How well do first-principles methods describe α-tetrathiafulvalene (C6H4S4) (P21/c)?

Volume: expt.: 13.85 Å³/atom (98 K, diffraction); 14.38 Å³/atom (290 K, diffraction) | calculated: r²SCAN+rVV10 13.48 Å³/atom; r²SCAN+D4 13.71 Å³/atom; r²SCAN+D3(BJ) 13.55 Å³/atom; HSE06+D3(BJ) 13.43 Å³/atom; PET-MAD-S 1.6+D3(BJ) (machine-learned potential) 13.23 Å³/atom; PET-OMAD-S+D3(BJ) (machine-learned potential) 12.28 Å³/atom; rVV10 13.58 Å³/atom
Formation energy: expt.: 290.8 kJ/mol, or 0.2153 eV/atom (formation enthalpy, from the enthalpy of combustion) | calculated: PET-MAD-S 1.6+D3(BJ) (machine-learned potential) 0.14 eV/atom; HSE06+D3(BJ) 0.139 eV/atom; r²SCAN+rVV10 0.134 eV/atom